Computed values

rev-vdW-DF2 run on hexagonal CGe (P6_3/mmc), nanosheet, 2-layer finished: ionization potential = 5.14 eV
GGA-PBE run on trigonal AlAs3Ga2 (P3m1), Pb atom occupying a Ga lattice site (site 1 of 2), substituted fraction x = 1/8 finished: substitution energy = 1.65 eV
GGA-PBEsol run on InGa2N3 (Cmc21), (100) surface, 14.9 Å film finished: mean distance to the nearest neighbour = 1.951 Å, distance between the film's outermost nuclei = 13.46 Å, shortest distance between two atoms = 1.836 Å
PET-OMAD-S (machine-learned potential) run on Ta2NbGe6 (C222) finished: volume = 15.8 Å³ per atom
MACE-MPA-0 (machine-learned potential) run on wurtzite GaN (P63mc), (10-10) surface, 5.5 Å film finished: surface energy = 1.38 J/m²
DFT-LDA run on SbSeI (Pnma) (remark: doubtful: it includes the strain energy of another functional's geometry) finished: formation energy = -0.60 eV per atom [observed: formation enthalpy = -77.31 kJ/mol (powder, 298 K, electromotive force)]
DFT-LDA run on rhombohedral CoRu (R-3m), (11-20) surface, slab thickness = 7.7 Å (remark: doubtful: it includes the strain energy of another functional's geometry) finished: surface energy = 3.43 J/m²
HSE06@PBE run on tetragonal AsBeLi (P4/nmm), (100) surface, slab thickness = 5.6 Å finished: ionization potential = 4.59 eV